Ni2LaMgS6 (space group Fm-3m) | DFT (PBEsol) | V/N: 17.7 A^3/atom
CoNiSi2 (space group P21), on the lattice of RuNiSi2 | DFT (PBE) | calculated band gap Eg: 0.00 eV
Ga3Pd7 (space group C2/m), -3% (001) biaxial strain, out-of-plane dimension fixed | r2SCAN+D3(BJ)-ATM | calculated band gap Eg: 0.00 eV
VNbN2 (space group P-6m2) | rev-vdW-DF2 (remark: doubtful: it includes the strain energy of another functional's geometry) | total energy with respect to the Pmm2-ordered phase: 1.243 meV atom⁻¹
MoWS2Se2 (space group P3m1), +4.5% isotropic strain within the (0001) plane | rev-vdW-DF2 | calculated Eg (direct): 1.010 eV; vs expt.: MoWS2Se2 (alloy, P63/mmc): optical gap 1.74 eV (nanostructure, UV-Vis absorbance)
ScCu2 (space group I4/mmm) | DFT (PBE) | V/N: 15.1 A^3/atom
Sn2GeSi (space group P3m1) | hybrid DFT (HSE06) | calculated Eg (direct): 0.309 eV
SiGe (space group P-3m1), -3% uniaxial strain parallel to [0001] | DFT-LDA | softest optical mode frequency at q = 0 (negative if unstable): 60.44 cm⁻¹
CuLiF2 (space group P4/mmm) | SevenNet-l3i5 (machine-learned potential) (remark: doubtful: it relaxed to a cell whose proportions differ from the given one's by over 8%) | V/N: 10.8 A^3/atom
LaSr (space group R-3m) | AM05 | V/N: 42.1 A^3/atom
Nb3TaC4 (space group Cmmm) | TPSS | calculated band gap Eg: 0.00 eV
ZnNi3O4 (space group Pm-3n) | DFT (PBE) | cell parameter a: 5.356 Å | mass per unit volume: 6.604 g/cm³ | mean nearest-neighbour (NN) spacing: 1.947 Å
TaNb2PO10 (space group Pm) | PET-OMat-S (machine-learned potential) | softest optical mode frequency at q = 0 (negative if unstable): -288.6 cm⁻¹
TaNb2C3 (space group R32), +3% uniaxial strain along [0001] | PET-MAD-S 1.6 (machine-learned potential) | softest optical mode frequency at q = 0 (negative if unstable): 127.7 cm⁻¹
NbAs (space group I41md), +2.4% isotropic strain within the (001) plane | DFT (PBE) | softest optical mode frequency at q = 0 (negative if unstable): 139.7 cm⁻¹
CoNaO2 (space group C2/m) | MACE-MPA-0 (machine-learned potential) (remark: doubtful: it relaxed to a cell whose proportions differ from the given one's by over 8%) | V/N: 10.0 A^3/atom
SnSeS, 2D sheet, isotropic in-plane strain of +3% | DFT (PBEsol) | CBM depth below vacuum: 5.55 eV
Y2ZnSe4 (space group Fd-3m) | DFT (PBE) | V/N: 27.4 A^3/atom
Fe2Th (space group Fd-3m), at a pressure of 12 GPa | DFT (PBEsol) | V/N: 14.6 A^3/atom; vs expt.: Fe2Th (I4/mmm) at ambient pressure: volume 26.69 Å³/atom (diffraction)
Li2S (space group Fm-3m) | PBEsol+D3(BJ) | calculated band gap Eg: 3.25 eV
Ag2S (space group Fm-3m), lattice parameters set to Na2S values | PBE+D3(BJ) (remark: without LO-TO splitting) | highest phonon wavenumber at q = 0 (without LO–TO splitting): 46 cm⁻¹
TiSe2, 2D sheet, isotropic in-plane strain of -3% | DFT (r2SCAN) | softest optical mode frequency at q = 0 (negative if unstable): 130.4 cm⁻¹
Al4P2NSb (space group Pmm2) | PET-OMAD-S (machine-learned potential) | G_VRH: 44.50 GPa | Young's modulus E in the Hill approximation: 113.6 GPa
MnBr2 (space group C2/m), at 1.5 GPa | WC | calculated band gap Eg: 1.45 eV; vs expt.: MnBr2 (P-3m1): band gap 5.1 eV (film, 2 layers, 1.7 K, scanning tunnelling spectroscopy)
SnTiSr2O6 (space group P4/mmm), lattice parameters set to Sr2ZrSnO6 values | DFT (r2SCAN) | calculated Eg (direct): 2.603 eV
In3NPAs (space group Imm2) | PET-MAD-S 1.6 (machine-learned potential) | softest optical mode frequency at q = 0 (negative if unstable): 51.63 cm⁻¹
TaS2, sheet | PET-OMat-S (machine-learned potential) | average two-dimensional elastic modulus E2D: 84.92 N/m
AlGaNP (space group P3m1), -2.4% uniaxial strain parallel to [11-20] | DFT-LDA | V/N: 14.9 A^3/atom
CoBaSO (space group Cmcm) | DFT (PBE) | formation energy: -1.44 eV per atom
Ta3As5 (space group P4/mmm) | DFT (r2SCAN) | V/N: 17.0 A^3/atom
FeK3F6 (space group Fm-3m) | PBE+rVV10L | magnetization M: 0.50 μB/atom
SnTiPb2O6 (space group Pmm2), +1.5% isotropic strain within the (001) plane | SevenNet-l3i5 (machine-learned potential) | V/N: 13.9 A^3/atom